First-principles data

GFN1-xTB (tight binding) gives wurtzite GaN (P6_3mc) ((0001) biaxial strain, ε_∥ = +1%, ε_⊥ = 0) an energy relative to the unstrained cell of 1.913 meV/atom and a mean in-plane stress, positive in tension of 2.284 GPa.
PBEsol gives TaVSe5 (Pm) (in the unit cell of TaNbSe5) a density of states within about 0.2 eV of the Fermi level of 0.519 states/eV per atom, a spin polarisation near the Fermi level of 50.68 % and a largest spin moment on one atom of 1.602 μB.
PW91 gives Li2TaNbS6 (R3) a calculated smallest direct gap of 0.956 eV.
PBE+D3(BJ) gives HfVSe4 (P2/m) a net moment of 0.19 μB per atom.
vdW-DF gives FeI2 (P-3m1) a density of states within about 0.2 eV of the Fermi level of 1.291 states/eV per atom, a mean Fermi velocity of 0.836 10⁵ m/s, a spin polarisation near the Fermi level of -100 % and a largest spin moment on one atom of 3.533 μB. When it is measured, the ordered moment is 3.7 μB (for Fe).
HSE06 predicts that argutite (GeO2) (under an applied pressure of 5 GPa) has a calculated smallest direct gap of 3.822 eV. In the lab, GeO2 (rutile, P42/mnm) at ambient pressure shows a band gap of 4.68 eV (10 K, optical absorption).
AM05 predicts that an atomically thin sheet of GaSnSbS4 (remark: doubtful) has an electron affinity of 4.66 eV.
PBEsol predicts that Fe (I4/mmm) has a volume of 10.3 Å³ per atom. Measurements on Fe (Im-3m) find a volume of 11.64 Å³/atom (10 K, diffraction).
r2SCAN predicts that YSc5N6 (Pmmm) (-2% biaxial strain in the (001) plane) has a lattice constant a of 3.168 Å, a lattice constant b of 4.499 Å, a lattice constant c of 9.816 Å, a density of 4.720 g/cm³, a mean distance to the nearest neighbour of 2.240 Å and a shortest distance from N to its first shell of neighbours of 2.226 Å.
r2SCAN gives LaSb (Fm-3m) (in the unit cell of YSb) a density of states within about 0.2 eV of the Fermi level of 0.124 states/eV per atom.
WC gives Li2AgSb (Cmcm) ((001) plane strained biaxially by +2.4%) (remark: doubtful: the gap is so narrow that the bands may be crossed or inverted) a calculated band gap of 0.06 eV.
r2SCAN predicts that SnGe3Si12 (Cm) has a calculated smallest direct gap of 0.545 eV.
PBE gives LaAlSi (I4_1md) (in the unit cell of LaAlGe) (remark: doubtful) a density of states within about 0.2 eV of the Fermi level of 0.220 states/eV per atom.
PBEsol gives Sc2PBr (Ima2) (on the lattice of In2PBr) a mean distance to the nearest neighbour of 2.585 Å and a mean distance from the Sc site to its first shell of neighbours of 3.207 Å.
PBEsol gives LiNiO2 (P4/mmm) a volume of 7.7 Å³ per atom.
rigid-ion Morse (force field) gives Sr2ZrSnO6 (P4/mmm) (at 9 GPa) a volume of 13.3 Å³ per atom.
PET-OMat-S (machine-learned potential) predicts that CrAu7 (Fm-3m) has a longitudinal speed of sound in a polycrystal of 2.566 km/s, a transverse speed of sound in a polycrystal of 1.076 km/s and an elastic Debye temperature of 139.3 K.
rev-vdW-DF2 predicts that TiSn4S8Se2 (P3m1) has an energy of formation of -0.64 eV per atom.
r2SCAN predicts that Al6NP3Sb2 (P3m1) (under an applied pressure of 6 GPa) has a lattice constant a of 3.809 Å, a lattice constant c of 19.07 Å, a density of 3.551 g/cm³, a mean distance to the nearest neighbour of 2.276 Å, a shortest distance from Sb to its first shell of neighbours of 2.508 Å and a longest distance from Sb to its first shell of neighbours of 2.604 Å.
PBEsol gives Cs6OBr4 (R-3c) a volume of 41.6 Å³ per atom.
LDA (VWN) gives Ni2GeSi (Pmc2_1) a density of states within about 0.2 eV of the Fermi level of 0.279 states/eV per atom.
B3LYP predicts that CuAlTe2 (P3m1) (under an applied pressure of 4 GPa) has a calculated smallest direct gap of 0.694 eV. As measured, CuAlTe2 (I-42d) at ambient pressure has a band gap of 2.06 eV (approximate).
r2SCAN+rVV10 gives In4TeSe2S (P3m1) a lowest optical phonon at the zone centre (negative if imaginary) of 18.39 cm⁻¹.
PBE0@PBE predicts that InAlP2 (P-4m2) (+0.5% uniaxial strain along [001]) has a calculated band gap of 2.89 eV. As measured, Al0.5In0.5P (alloy, F-43m) has a smallest direct gap of 2.69 eV (film, 5 K).